Computed values

[DFT (PBE)] CoAg3 in Pm-3m (remark: not the ground state): volume = 16.5 Å³ per atom
[DFT (PBE)] boron nitride in F-43m, No. 216: volume = 6.0 Å³ per atom [observed: volume 5.91 Å³/atom (diffraction)]
[PET-MAD-S 1.6 (machine-learned potential)] Mg3Sb2P4 in P-43m: volume = 25.0 Å³ per atom
[MACE-MPA-0 (machine-learned potential)] HfAuGa in P-6m2, No. 187: volume = 18.3 Å³ per atom
[PET-MAD-S 1.6 (machine-learned potential)] copper in Fm-3m, No. 225: volume = 11.5 Å³ per atom [observed: volume 11.79 Å³/atom (293 K, diffraction)]
[PET-MAD-S 1.6 (machine-learned potential)] SrZn2N2 in P-3m1, No. 164: volume = 13.4 Å³ per atom
[r2SCAN meta-GGA] Cd2HgSeTe2 in Imm2, No. 44: volume = 33.2 Å³ per atom
[DFT (PBE)] D1a MoNi4: volume = 11.7 Å³ per atom [observed: volume 11.66 Å³/atom (diffraction)]
[DFT (PBEsol)] Ba2Pd4Bi3As in I4mm, No. 107: volume = 25.5 Å³ per atom
[DFT (PBE)] NaBaIn3P4 in P-43m: volume = 29.9 Å³ per atom
[DFT-LDA] PdTa2N3Br3 in Cm, No. 8: volume = 17.3 Å³ per atom
[DFT (PBE)] In4SbAs3 in P-43m: volume = 31.5 Å³ per atom